ZrN (P6<sub>3</sub>/mmc) by PBEsol -> cell volume per atom 12.3 Å³/atom; vs observed: ZrN (Fm-3m): volume = 11.99 Å³/atom (diffraction)
ScInAlN<sub>3</sub> (P3m1) by PET-OMat-S (machine-learned potential) -> incompressibility 192 GPa
Eu2RuRhGe2 (Pmc21) by PBE+U -> largest single-site spin moment (m<sub>max</sub>) 6.730 μ_B
ZrTi<sub>2</sub>N<sub>3</sub> (I4/mmm), +2% biaxial strain in the (001) plane by PET-MAD-S 1.6 (machine-learned potential) -> lowest optical-branch frequency at the BZ center (negative for an imaginary mode) 160.5 1/cm
Ta<sub>5</sub>NbC<sub>6</sub> (Pmmm), +3% biaxial strain in the (001) plane, other dimensions held by CHGNet 0.3.0 (machine-learned potential) -> total energy per atom referenced to zero strain 35.80 meV atom⁻¹, ⟨σ<sub>∥</sub>⟩ (tension positive) 15.95 GPa
CsBa<sub>2</sub>Br<sub>5</sub> (I4/mcm) by r2SCAN (remark: doubtful) -> harmonic mean of the directional hole effective masses 2.696 m_e
ordered Ga<sub>0.75</sub>Al<sub>0.25</sub>P<sub>0.75</sub>As<sub>0.25</sub> (Cm), -1.5% uniaxial strain along [010] by HSE06@PBE -> calculated smallest valence-to-conduction band gap at the same k-point 2.333 eV
Ba<sub>2</sub>CuCrF<sub>8</sub> (Fmmm) by PBEsol -> magnetic moment 0.31 μB per atom
ordered Cd<sub>0.25</sub>Hg<sub>0.25</sub>Zn<sub>0.5</sub>S (P3m1) by HSE06 -> calculated electronic band gap 1.73 eV
RuCoAl<sub>2</sub> (Fm-3m) by r2SCAN -> cell volume per atom 12.3 Å³/atom
P<sub>2</sub>Se<sub>5</sub> (Fdd2) by PBEsol -> cell volume per atom 28.1 Å³/atom; vs observed: P2Se5 (P21/c): volume = 26.97 Å³/atom (295 K, diffraction)
LuPtSn<sub>2</sub> (P4/mmm) by PET-OMat-S (machine-learned potential) -> C44 36.47 GPa, Poisson's ratio (Hill) 0.363, polycrystalline longitudinal sound velocity 3.416 km/s, speed of sound (shear waves, polycrystal) 1.583 km/s, Debye temperature (elastic) 190.7 K
TiCrN2 (P2/m), +1.5% shear strain between [001] and [010] by PBEsol -> DOS near E<sub>F</sub> (about ±0.4 eV) 0.427 states/eV per atom, electron spin polarization in an energy window around E<sub>F</sub> 0.41 %, largest single-site spin moment (m<sub>max</sub>) 2.210 μ_B, total energy per atom referenced to zero strain 1.291 meV atom⁻¹, shear stress σ<sub>s</sub> 3.117 GPa
MgSnN<sub>2</sub> (Ima2) by PBE -> lattice parameter a 5.860 angstrom, unit-cell edge length b 8.293 angstrom, c lattice constant 5.718 angstrom, theoretical density 4.088 g/cm³, average distance from each atom to its closest neighbor 2.034 angstrom
AgLiO (P6<sub>3</sub>/mmc) by LDA -> E<sub>form</sub> -0.91 eV/atom
Pb<sub>3</sub>SnTi<sub>2</sub>O<sub>9</sub> (Cmmm) by PBEsol+U -> harmonic mean of the directional hole effective masses 0.504 m_e
TiTaAgCu2 (I4mm) by MACE-MPA-0 (machine-learned potential) -> C44 69.05 GPa, Poisson's ratio (Hill) 0.354, polycrystalline longitudinal sound velocity 4.136 km/s, speed of sound (shear waves, polycrystal) 1.965 km/s, Debye temperature (elastic) 264.9 K
TlPbI3 (Pm-3m), at 6 GPa by PBEsol -> conduction-band effective mass 0.07 m_e
SrZrO<sub>2</sub>Te (P4/mmm) by PBEsol -> lowest optical-branch frequency at the BZ center (negative for an imaginary mode) -144.1 1/cm, mean electronic dielectric constant ε<sub>∞</sub> 7.260, mean long-wavelength refractive index 2.694
Ta<sub>2</sub>W<sub>2</sub>CN<sub>3</sub> (Imm2) by SCAN -> DOS near E<sub>F</sub> (about ±0.2 eV) 0.243 states/eV per atom
FeCoPtNi (Pmmm), +1% biaxial strain in the (001) plane by PBEsol -> longest Fe bond length in the first coordination shell 2.584 angstrom, lattice strain perpendicular to the (001) planes -1.006 %
Pb2FeTeO6 (Fm-3m) by PBEsol -> cell volume per atom 13.0 Å³/atom
FeBiBr (Pmn2<sub>1</sub>) by PBE -> DOS near E<sub>F</sub> (about ±0.2 eV) 0.672 states/eV per atom, electron spin polarization in an energy window around E<sub>F</sub> -45.22 %, largest single-site spin moment (m<sub>max</sub>) 2.297 μ_B
CuAu-ordered In<sub>0.5</sub>Ga<sub>0.5</sub>Sb by PBE+D3(BJ) (remark: doubtful: it includes the strain energy of another functional's geometry) -> ΔE relative to P3m1 -6.43 meV atom⁻¹
TiO<sub>2</sub> (P3<sub>1</sub>21), -0.5% uniaxial strain along [0001] by GFN1-xTB (tight binding) -> total energy per atom referenced to zero strain 0.057 meV atom⁻¹, uniaxial stress σ (positive in tension) -0.241 GPa
PdPtNi<sub>2</sub>O<sub>4</sub> (C2/m) by rSCAN -> DOS near E<sub>F</sub> (about ±0.2 eV) 0.650 states/eV per atom
Li<sub>2</sub>SrTa<sub>2</sub>S<sub>7</sub> (I4/mmm) by r2SCAN -> E<sub>form</sub> -1.34 eV/atom
GeSb<sub>2</sub>Se<sub>4</sub>, two-dimensional crystal, +0.75% biaxial strain in its plane by MS2 (remark: doubtful: the gap is so narrow that the bands may be crossed or inverted) -> calculated electronic band gap 0.11 eV
ordered GaP<sub>0.75</sub>As<sub>0.25</sub> (P-4m2), -0.8% biaxial strain in the (001) plane by SevenNet-l3i5 (machine-learned potential) -> lowest optical-branch frequency at the BZ center (negative for an imaginary mode) 74.21 1/cm
ordered W<sub>0.75</sub>Mo<sub>0.25</sub>STe (Pm), +3% uniaxial strain along [010] by r2SCAN+rVV10 -> DOS near E<sub>F</sub> (about ±0.4 eV) 0.269 states/eV per atom
Bi<sub>2</sub>RuFeO<sub>6</sub> (P4/mmm), at 8 GPa by PBE -> DOS near E<sub>F</sub> (about ±0.2 eV) 0.609 states/eV per atom, electron spin polarization in an energy window around E<sub>F</sub> -41.71 %, largest single-site spin moment (m<sub>max</sub>) 2.655 μ_B
B20 CoSi (P213) by PBE (remark: without LO-TO splitting) -> highest-frequency Γ mode without LO–TO splitting 425 1/cm; vs observed: highest zone-centre phonon = 423.4 cm⁻¹ (B20 cubic, single crystal, 40 K, inelastic neutron scattering)